Calculated properties

* Zn4H2SCl4 [No. 82], temperature: 300: HSE06 hybrid DFT lattice thermal conductivity along the most conductive direction at 300 K from the Boltzmann transport equation with HSE06 0.77 W/m·K, mean lattice contribution to the thermal conductivity at 300 K with all elements monoisotopic (Boltzmann equation, HSE06) 0.65 W/m·K, four-phonon scattering fraction for heat-carrying phonons at 300 K (BTE, HSE06) 42.7 %, phonon mean free path at which the normalized cumulative κL reaches 0.5 (BTE with HSE06, T = 300 K) 2.7 nm, lattice thermal conductivity along the a axis at 300 K from the Boltzmann transport equation with HSE06 0.77 W/m·K, lattice contribution to the thermal conductivity along b at 300 K (Boltzmann transport, HSE06 hybrid functional) 0.77 W/m·K
* Mg2Sn(CN2)N2 [No. 164], temperature: 300: HSE06 hybrid DFT lattice thermal conductivity along the most conductive direction at 300 K from the Boltzmann transport equation with HSE06 14.86 W/m·K, mean lattice contribution to the thermal conductivity at 300 K with all elements monoisotopic (Boltzmann equation, HSE06) 12.98 W/m·K, four-phonon scattering fraction for heat-carrying phonons at 300 K (BTE, HSE06) 10.5 %, phonon mean free path at which the normalized cumulative κL reaches 0.5 (BTE with HSE06, T = 300 K) 19.1 nm, lattice thermal conductivity along the a axis at 300 K from the Boltzmann transport equation with HSE06 14.86 W/m·K, lattice contribution to the thermal conductivity along b at 300 K (Boltzmann transport, HSE06 hybrid functional) 14.86 W/m·K
* LiBa3CeMgCd4As7 [No. 160], temperature: 300: HSE06 hybrid DFT lattice thermal conductivity along the most conductive direction at 300 K from the Boltzmann transport equation with HSE06 2.92 W/m·K, mean lattice contribution to the thermal conductivity at 300 K with all elements monoisotopic (Boltzmann equation, HSE06) 2.50 W/m·K, four-phonon scattering fraction for heat-carrying phonons at 300 K (BTE, HSE06) 5.7 %, phonon mean free path at which the normalized cumulative κL reaches 0.5 (BTE with HSE06, T = 300 K) 32.2 nm, lattice thermal conductivity along the a axis at 300 K from the Boltzmann transport equation with HSE06 2.92 W/m·K, lattice contribution to the thermal conductivity along b at 300 K (Boltzmann transport, HSE06 hybrid functional) 2.92 W/m·K
* BeAl2Ta2O9 [No. 167], temperature: 300: HSE06 hybrid DFT lattice thermal conductivity along the most conductive direction at 300 K from the Boltzmann transport equation with HSE06 13.76 W/m·K, mean lattice contribution to the thermal conductivity at 300 K with all elements monoisotopic (Boltzmann equation, HSE06) 13.22 W/m·K, four-phonon scattering fraction for heat-carrying phonons at 300 K (BTE, HSE06) 2.8 %, phonon mean free path at which the normalized cumulative κL reaches 0.5 (BTE with HSE06, T = 300 K) 94.9 nm, lattice thermal conductivity along the a axis at 300 K from the Boltzmann transport equation with HSE06 12.94 W/m·K, lattice contribution to the thermal conductivity along b at 300 K (Boltzmann transport, HSE06 hybrid functional) 12.94 W/m·K
* Ba6Gd2Te3O18 [No. 147], temperature: 300: HSE06 hybrid DFT (remark: without scattering by spins) lattice thermal conductivity along the most conductive direction at 300 K from the Boltzmann transport equation with HSE06 1.12 W/m·K, mean lattice contribution to the thermal conductivity at 300 K with all elements monoisotopic (Boltzmann equation, HSE06) 1.03 W/m·K, lattice thermal conductivity along the a axis at 300 K from the Boltzmann transport equation with HSE06 1.12 W/m·K, lattice contribution to the thermal conductivity along b at 300 K (Boltzmann transport, HSE06 hybrid functional) 1.12 W/m·K, c-axis lattice thermal conductivity at 300 K from the Boltzmann transport equation with HSE06 0.84 W/m·K
* argutite (germanium dioxide): HSE06 hybrid DFT lattice thermal conductivity along the most conductive direction at 300 K from the Boltzmann transport equation with HSE06 62.82 W/m·K
* ZnGa2GeP4 [No. 82], temperature: 300: HSE06 hybrid DFT lattice thermal conductivity along the most conductive direction at 300 K from the Boltzmann transport equation with HSE06 62.30 W/m·K, mean lattice contribution to the thermal conductivity at 300 K with all elements monoisotopic (Boltzmann equation, HSE06) 66.72 W/m·K, four-phonon scattering fraction for heat-carrying phonons at 300 K (BTE, HSE06) 11.0 %, phonon mean free path at which the normalized cumulative κL reaches 0.5 (BTE with HSE06, T = 300 K) 654.4 nm, lattice thermal conductivity along the a axis at 300 K from the Boltzmann transport equation with HSE06 62.30 W/m·K, lattice contribution to the thermal conductivity along b at 300 K (Boltzmann transport, HSE06 hybrid functional) 62.30 W/m·K
* KInHf2N4 [R-3m], temperature: 300: HSE06 hybrid DFT lattice thermal conductivity along the most conductive direction at 300 K from the Boltzmann transport equation with HSE06 15.40 W/m·K, mean lattice contribution to the thermal conductivity at 300 K with all elements monoisotopic (Boltzmann equation, HSE06) 11.74 W/m·K, four-phonon scattering fraction for heat-carrying phonons at 300 K (BTE, HSE06) 8.1 %, phonon mean free path at which the normalized cumulative κL reaches 0.5 (BTE with HSE06, T = 300 K) 22.3 nm, lattice thermal conductivity along the a axis at 300 K from the Boltzmann transport equation with HSE06 15.40 W/m·K, lattice contribution to the thermal conductivity along b at 300 K (Boltzmann transport, HSE06 hybrid functional) 15.40 W/m·K
* B2O3 [Imm2], temperature: 300: HSE06 hybrid DFT lattice thermal conductivity along the most conductive direction at 300 K from the Boltzmann transport equation with HSE06 221.01 W/m·K, mean lattice contribution to the thermal conductivity at 300 K with all elements monoisotopic (Boltzmann equation, HSE06) 159.81 W/m·K, four-phonon scattering fraction for heat-carrying phonons at 300 K (BTE, HSE06) 1.1 %, phonon mean free path at which the normalized cumulative κL reaches 0.5 (BTE with HSE06, T = 300 K) 107.2 nm, lattice thermal conductivity along the a axis at 300 K from the Boltzmann transport equation with HSE06 221.01 W/m·K, lattice contribution to the thermal conductivity along b at 300 K (Boltzmann transport, HSE06 hybrid functional) 131.67 W/m·K; vs observed: B2O3 (amorphous): thermal conductivity = 0.58 W/(m K) (300 K)
* CaV4O11 [No. 63], temperature: 300: HSE06 hybrid DFT lattice thermal conductivity along the most conductive direction at 300 K from the Boltzmann transport equation with HSE06 3.47 W/m·K, mean lattice contribution to the thermal conductivity at 300 K with all elements monoisotopic (Boltzmann equation, HSE06) 1.95 W/m·K, four-phonon scattering fraction for heat-carrying phonons at 300 K (BTE, HSE06) 34.0 %, phonon mean free path at which the normalized cumulative κL reaches 0.5 (BTE with HSE06, T = 300 K) 2.7 nm, lattice thermal conductivity along the a axis at 300 K from the Boltzmann transport equation with HSE06 3.47 W/m·K, lattice contribution to the thermal conductivity along b at 300 K (Boltzmann transport, HSE06 hybrid functional) 0.77 W/m·K
* Li2CuVSe2S2 [No. 35], temperature: 300: HSE06 hybrid DFT lattice thermal conductivity along the most conductive direction at 300 K from the Boltzmann transport equation with HSE06 8.15 W/m·K, mean lattice contribution to the thermal conductivity at 300 K with all elements monoisotopic (Boltzmann equation, HSE06) 4.55 W/m·K, four-phonon scattering fraction for heat-carrying phonons at 300 K (BTE, HSE06) 25.2 %, phonon mean free path at which the normalized cumulative κL reaches 0.5 (BTE with HSE06, T = 300 K) 56.0 nm, lattice thermal conductivity along the a axis at 300 K from the Boltzmann transport equation with HSE06 2.84 W/m·K, lattice contribution to the thermal conductivity along b at 300 K (Boltzmann transport, HSE06 hybrid functional) 2.49 W/m·K
* perovskite barium stannate, temperature: 300, grain: 20: HSE06 hybrid DFT lattice thermal conductivity along the most conductive direction at 300 K from the Boltzmann transport equation with HSE06 8.19 W/m·K, mean lattice contribution to the thermal conductivity at 300 K with all elements monoisotopic (Boltzmann equation, HSE06) 8.27 W/m·K, four-phonon scattering fraction for heat-carrying phonons at 300 K (BTE, HSE06) 13.6 %, phonon mean free path at which the normalized cumulative κL reaches 0.5 (BTE with HSE06, T = 300 K) 13.1 nm, lattice thermal conductivity along the a axis at 300 K from the Boltzmann transport equation with HSE06 8.19 W/m·K, lattice contribution to the thermal conductivity along b at 300 K (Boltzmann transport, HSE06 hybrid functional) 8.19 W/m·K; vs observed: thermal conductivity = 13.2 W/(m K) (single crystal, 300 K, 3-omega)
* MnCN2 [R-3m], temperature: 300: HSE06 hybrid DFT (remark: without scattering by spins) lattice thermal conductivity along the most conductive direction at 300 K from the Boltzmann transport equation with HSE06 9.86 W/m·K, mean lattice contribution to the thermal conductivity at 300 K with all elements monoisotopic (Boltzmann equation, HSE06) 7.93 W/m·K, lattice thermal conductivity along the a axis at 300 K from the Boltzmann transport equation with HSE06 6.96 W/m·K, lattice contribution to the thermal conductivity along b at 300 K (Boltzmann transport, HSE06 hybrid functional) 6.96 W/m·K, c-axis lattice thermal conductivity at 300 K from the Boltzmann transport equation with HSE06 9.86 W/m·K
* Ti2Ta2O9 [C2/m], temperature: 300: HSE06 hybrid DFT lattice thermal conductivity along the most conductive direction at 300 K from the Boltzmann transport equation with HSE06 6.97 W/m·K, mean lattice contribution to the thermal conductivity at 300 K with all elements monoisotopic (Boltzmann equation, HSE06) 4.37 W/m·K, four-phonon scattering fraction for heat-carrying phonons at 300 K (BTE, HSE06) 16.4 %, phonon mean free path at which the normalized cumulative κL reaches 0.5 (BTE with HSE06, T = 300 K) 4.3 nm, lattice thermal conductivity along the a axis at 300 K from the Boltzmann transport equation with HSE06 1.71 W/m·K, lattice contribution to the thermal conductivity along b at 300 K (Boltzmann transport, HSE06 hybrid functional) 6.97 W/m·K
* FePtSb6 [C2/m], temperature: 300, grain: 50: HSE06 hybrid DFT (remark: k-mesh untested) lattice thermal conductivity along the most conductive direction at 300 K from the Boltzmann transport equation with HSE06 14.62 W/m·K, mean lattice contribution to the thermal conductivity at 300 K with all elements monoisotopic (Boltzmann equation, HSE06) 13.85 W/m·K, lattice thermal conductivity along the a axis at 300 K from the Boltzmann transport equation with HSE06 13.42 W/m·K, lattice contribution to the thermal conductivity along b at 300 K (Boltzmann transport, HSE06 hybrid functional) 13.13 W/m·K, c-axis lattice thermal conductivity at 300 K from the Boltzmann transport equation with HSE06 14.60 W/m·K
* HfAl4C4 [No. 186], temperature: 300: HSE06 hybrid DFT lattice thermal conductivity along the most conductive direction at 300 K from the Boltzmann transport equation with HSE06 24.61 W/m·K, mean lattice contribution to the thermal conductivity at 300 K with all elements monoisotopic (Boltzmann equation, HSE06) 19.41 W/m·K, four-phonon scattering fraction for heat-carrying phonons at 300 K (BTE, HSE06) 3.8 %, phonon mean free path at which the normalized cumulative κL reaches 0.5 (BTE with HSE06, T = 300 K) 31.0 nm, lattice thermal conductivity along the a axis at 300 K from the Boltzmann transport equation with HSE06 24.61 W/m·K, lattice contribution to the thermal conductivity along b at 300 K (Boltzmann transport, HSE06 hybrid functional) 24.61 W/m·K